First-principles data

Calculations on FeB-type titanium monosilicide [Pnma] with PET-MAD-S 1.6 (machine-learned potential) yield a mean atomic volume of 14.8 Å3/atom. Calculations on orthorhombic GaBAs2 [Pmn21] with PBE yield a mean atomic volume of 18.4 Å3/atom. With MACE-MPA-0 (machine-learned potential), we obtain for rhombohedral La2IrAgSb2 [R3m] a mean atomic volume of 27.9 Å3/atom. Calculations on hexagonal tantalum(IV) selenide [P63/mmc] with optB86b-vdW yield a mean atomic volume of 21.8 Å3/atom. When TaSe2 (P63/mmc) is measured, the volume is 21.58 Å³/atom (diffraction). With PBE, we obtain for orthorhombic aluminium tantalate [Cmc21] a mean atomic volume of 12.2 Å3/atom. Experiment gives AlTaO4 (C2/m) a volume of 11.73 Å³/atom (diffraction). With PBEsol, we obtain for hexagonal Hf2N2S [P63/mmc] a mean atomic volume of 13.8 Å3/atom. Calculations on marcasite FeTe2 [Pnnm] with PET-MAD-S 1.6 (machine-learned potential) yield a mean atomic volume of 21.2 Å3/atom. Experiment gives it a volume of 21.44 Å³/atom (diffraction). Calculations on vacancy-ordered double perovskite cesium hexachlorostannate(IV) with PBE yield a mean atomic volume of 34.4 Å3/atom. Experiment gives it a volume of 30.78 Å³/atom (diffraction). Calculations on rhombohedral Ti3SnO8 [R-3] with rigid-ion Morse (force field) yield a mean atomic volume of 10.2 Å3/atom. With PBE, we obtain for rhombohedral La3YO6 [R-3] a mean atomic volume of 17.7 Å3/atom. Calculations on AuGaAl [R-3m] with PET-MAD-S 1.6 (machine-learned potential) yield a mean atomic volume of 18.5 Å3/atom. With PBE, we obtain for orthorhombic W2TaMo [Ama2] a mean atomic volume of 16.9 Å3/atom. With MACE-MPA-0 (machine-learned potential), we obtain for monoclinic In3AlAs4 [Cm] a mean atomic volume of 28.0 Å3/atom. With PBEsol, we obtain for VNbN2 [Cmc21] a mean atomic volume of 9.6 Å3/atom. Calculations on PtCoGeSi [P4mm] with PET-OMat-S (machine-learned potential) yield a mean atomic volume of 13.9 Å3/atom. Calculations on hexagonal Pd12Zr2GeSi3 [P-6] with PET-OMAD-S (machine-learned potential) yield a mean atomic volume of 14.7 Å3/atom. With PBE+D3(BJ), we obtain for monoclinic Hf3ZrTe3S2Se3 [Cm] a mean atomic volume of 25.5 Å3/atom. Calculations on monoclinic MnRhP4 [P2/m] with r²SCAN yield a mean atomic volume of 13.8 Å3/atom. Calculations on orthorhombic V3B4 [Immm] with PBEsol yield a mean atomic volume of 8.4 Å3/atom. Experimentally, it has a volume of 8.52 Å³/atom (diffraction). With LDA, we obtain for cubic Sr2ZrTiO6 [Fm-3m] a mean atomic volume of 12.5 Å3/atom. Calculations on tetragonal Fe2PtPd [I4/mmm] with EAM (force field) yield a mean atomic volume of 13.0 Å3/atom. Calculations on EuGaAl2As [P3m1] with PBEsol yield a mean atomic volume of 21.6 Å3/atom. Calculations on orthorhombic PbSi3Ge2Sn2 [Fmm2] with PBEsol yield a mean atomic volume of 26.2 Å3/atom. With PBE+D3(BJ), we obtain for monoclinic tellurium [C2] a mean atomic volume of 32.1 Å3/atom. Measurements on Te (P3121) find a volume of 33.99 Å³/atom (diffraction).